| Compound | Space group | System | Theory | Result | experiment |
|---|---|---|---|---|---|
| CuAlS2 | P1 | - | r²SCAN | theoretical density 3.491 g/cm³; mean nearest-neighbour distance 2.235 Å; length of lattice vector a 6.453 Å; b lattice parameter 6.479 Å; lattice constant c 7.468 Å | CuAlS2 (chalcopyrite, I-42d): density 3.47 g/cm³ |
| Sr3Ag4Si2 (strontium silver silicide) | C2/m | - | r²SCAN | theoretical density 5.365 g/cm³; mean nearest-neighbour distance 2.769 Å; length of lattice vector a 11.69 Å; b lattice parameter 4.528 Å; lattice constant c 8.955 Å; conventional unit cell angle β 101.3 deg | - |
| Ti4InPbN2 | P-6m2 | - | r²SCAN | theoretical density 7.555 g/cm³; mean nearest-neighbour distance 2.328 Å; length of lattice vector a 3.168 Å; lattice constant c 13.69 Å; average distance from the Pb site to its 12 nearest neighbors 3.088 Å | - |
| ordered Mg0.5Cd0.5CN2 | R-3m | - | PBEsol | theoretical density 3.751 g/cm³; mean nearest-neighbour distance 1.496 Å; length of lattice vector a 3.394 Å; lattice constant c 28.85 Å; average distance from the Cd site to its 6 nearest neighbors 2.328 Å | - |
| Hf3NbC3N | Amm2 | - | r²SCAN | theoretical density 11.84 g/cm³; mean nearest-neighbour distance 2.255 Å; length of lattice vector a 3.221 Å; b lattice parameter 6.451 Å; lattice constant c 9.161 Å; average distance from the Nb site to its 6 nearest neighbors 2.268 Å | - |
| ZnAg2Mn2O6 (zinc silver manganese oxide) | R-3 | - | HSE06 | theoretical density 6.297 g/cm³; mean nearest-neighbour distance 2.033 Å; length of lattice vector a 5.046 Å; lattice constant c 17.47 Å; average distance from the Zn site to its 6 nearest neighbors 2.089 Å | - |
| Au6In5 intermetallic | C2/m | - | PBEsol | theoretical density 12.95 g/cm³; mean nearest-neighbour distance 2.768 Å; length of lattice vector a 29.03 Å; b lattice parameter 4.419 Å; lattice constant c 3.525 Å; conventional unit cell angle β 95.36 deg | - |
| Ti3Cu intermetallic | Pm-3m | +1% biaxial strain in the (110) plane | PBEsol | theoretical density 5.701 g/cm³; mean nearest-neighbour distance 2.726 Å; min. Ti–1NN distance 2.726 Å; maximum first-shell Ti–neighbour separation r_max 2.798 Å | - |
| ordered Hf1.5Ti0.5TaN3 | P3m1 | - | PBEsol | theoretical density 13.31 g/cm³; mean nearest-neighbour distance 2.185 Å; length of lattice vector a 3.029 Å; lattice constant c 16.16 Å; average distance from the Ti site to its 6 nearest neighbors 2.156 Å | - |
| MgCuAgI4 (magnesium copper silver iodide) | Ama2 | - | HSE06 | theoretical density 4.577 g/cm³; mean nearest-neighbour distance 2.710 Å; length of lattice vector a 9.001 Å; b lattice parameter 9.079 Å; lattice constant c 12.49 Å | - |
| ordered ZnAs0.75P1.25 | P1 | - | HSE06 | theoretical density 4.165 g/cm³; mean nearest-neighbour distance 2.296 Å; length of lattice vector a 5.155 Å; b lattice parameter 5.236 Å; lattice constant c 9.472 Å; average distance from the Zn site to its 4 nearest neighbors 2.429 Å | - |
| LaBiO2 | R-3m | - | r²SCAN | theoretical density 7.475 g/cm³; mean nearest-neighbour distance 2.380 Å; length of lattice vector a 3.756 Å; lattice constant c 20.72 Å; average distance from the La site to its 6 nearest neighbors 2.427 Å | - |
| SrTiO3 (strontium titanium oxide) | P4mm | - | PBEsol | theoretical density 5.175 g/cm³; mean nearest-neighbour distance 2.074 Å; length of lattice vector a 3.886 Å; lattice constant c 3.899 Å; average distance from the Sr site to its 12 nearest neighbors 2.751 Å | SrTiO3 (tausonite, cubic perovskite, Pm-3m): density 5.12 g/cm³ |
| L12 TiCo3 | Pm-3m | - | PBEsol | theoretical density 8.395 g/cm³; mean nearest-neighbour distance 2.505 Å; length of lattice vector a 3.542 Å; average distance from the Ti site to its 12 nearest neighbors 2.505 Å | a = 3.613 Å (cubic) |
| Al6MoO12 (aluminum molybdenum oxide) | R-3 | - | HSE06 | theoretical density 4.386 g/cm³; mean nearest-neighbour distance 1.856 Å; length of lattice vector a 8.574 Å; lattice constant c 8.026 Å; average distance from the Al site to its 6 nearest neighbors 1.932 Å | - |
| ordered Mg0.25Cd0.25Hg0.5Se | R3m | - | r²SCAN | theoretical density 6.196 g/cm³; mean nearest-neighbour distance 2.634 Å; length of lattice vector a 4.331 Å; lattice constant c 42.25 Å; average distance from the Se site to its 4 nearest neighbors 2.649 Å | - |
| Hf4CuNi3Ge8 (hafnium copper nickel germanide) | I-42m | - | r²SCAN | theoretical density 10.08 g/cm³; mean nearest-neighbour distance 2.555 Å; length of lattice vector a 5.356 Å; lattice constant c 17.63 Å; average distance from the Ni site to its 8 nearest neighbors 2.530 Å | - |
| In2S3 | P21/m | - | PBEsol | theoretical density 4.702 g/cm³; mean nearest-neighbour distance 2.542 Å; length of lattice vector a 6.515 Å; b lattice parameter 3.837 Å; lattice constant c 9.249 Å; conventional unit cell angle β 95.64 deg | In2S3 (I41/amd): density 4.63 g/cm³ |
| ordered InAs0.5Sb0.5 | Aem2 | - | r²SCAN | theoretical density 5.578 g/cm³; mean nearest-neighbour distance 2.696 Å; length of lattice vector a 8.976 Å; b lattice parameter 8.954 Å; lattice constant c 12.63 Å; average distance from the In site to its 4 nearest neighbors 2.744 Å | - |
| Ti4MoCN2 | P-6m2 | - | r²SCAN | theoretical density 5.855 g/cm³; mean nearest-neighbour distance 2.205 Å; length of lattice vector a 2.966 Å; lattice constant c 12.19 Å; average distance from the Mo site to its 12 nearest neighbors 2.922 Å | - |
| Ca3Cd intermetallic | Cmcm | - | r²SCAN | theoretical density 2.656 g/cm³; mean nearest-neighbour distance 3.251 Å; length of lattice vector a 4.147 Å; b lattice parameter 13.59 Å; lattice constant c 10.33 Å; average distance from the Cd site to its 8 nearest neighbors 3.311 Å | - |
| CsCl-type PdIn | - | +3.6% biaxial strain in the (110) plane | r²SCAN | theoretical density 10.14 g/cm³; mean nearest-neighbour distance 2.800 Å; min. In–1NN distance 2.800 Å; maximum first-shell In–neighbour separation r_max 2.935 Å; relative change in the (110) interplanar spacing -3.670 % | - |
| LaRuZn | P-62m | - | r²SCAN | theoretical density 8.436 g/cm³; mean nearest-neighbour distance 2.774 Å; length of lattice vector a 7.029 Å; lattice constant c 4.215 Å; mean radius of the first coordination shell around the ruthenium site 2.850 Å | - |
| Na2CdGeS4 | I-42m | - | PBEsol | theoretical density 3.017 g/cm³; mean nearest-neighbour distance 2.391 Å; length of lattice vector a 5.524 Å; lattice constant c 12.96 Å; average distance from the Na site to its 4 nearest neighbors 2.711 Å | - |
| Ca2VO4 (calcium vanadium oxide) | I4/mmm | - | PBEsol | theoretical density 3.974 g/cm³; mean nearest-neighbour distance 1.993 Å; length of lattice vector a 3.704 Å; lattice constant c 11.88 Å; average distance from the Ca site to its 9 nearest neighbors 2.547 Å | - |
| ordered Cd0.25Hg0.25Zn0.5S | I-42m | - | HSE06 | theoretical density 5.229 g/cm³; mean nearest-neighbour distance 2.412 Å; length of lattice vector a 5.631 Å; lattice constant c 11.46 Å; average distance from the Cd site to its 4 nearest neighbors 2.534 Å | - |
| Ti5W3C2N2 | C2 | - | r²SCAN | theoretical density 9.226 g/cm³; mean nearest-neighbour distance 2.064 Å; length of lattice vector a 5.892 Å; b lattice parameter 8.624 Å; lattice constant c 5.973 Å; conventional unit cell angle β 91.13 deg | - |
| Ru3GaC (ruthenium gallium carbide) | Pm-3m | - | r²SCAN | theoretical density 10.02 g/cm³; mean nearest-neighbour distance 2.163 Å; length of lattice vector a 3.996 Å; average distance from the Ru site to its 2 nearest neighbors 1.998 Å | - |
| SnFeH | Pmma | - | PBEsol | theoretical density 8.447 g/cm³; mean nearest-neighbour distance 1.928 Å; length of lattice vector a 4.171 Å; b lattice parameter 3.254 Å; lattice constant c 5.086 Å; average distance from the Sn site to its 4 nearest neighbors 2.427 Å | - |
| CsErSe2 (cesium erbium selenide) | R-3m | - | PBEsol | theoretical density 6.074 g/cm³; mean nearest-neighbour distance 3.028 Å; length of lattice vector a 4.211 Å; lattice constant c 24.46 Å; average distance from the Se site to its 3 nearest neighbors 2.856 Å | - |
| NaTbTe2 | R-3m | - | PBEsol | theoretical density 5.862 g/cm³; mean nearest-neighbour distance 3.107 Å; length of lattice vector a 4.390 Å; lattice constant c 22.25 Å; average distance from the Te site to its 6 nearest neighbors 3.142 Å | a = 4.411, c = 22.456 Å (alpha-NaFeO2 type, rhombohedral, 300 K, synchrotron powder XRD) |
| Rb2PdPtO4 (rubidium palladium platinum oxide) | P1 | - | r²SCAN | theoretical density 5.178 g/cm³; mean nearest-neighbour distance 2.179 Å; length of lattice vector a 7.661 Å; b lattice parameter 8.825 Å; lattice constant c 8.826 Å | - |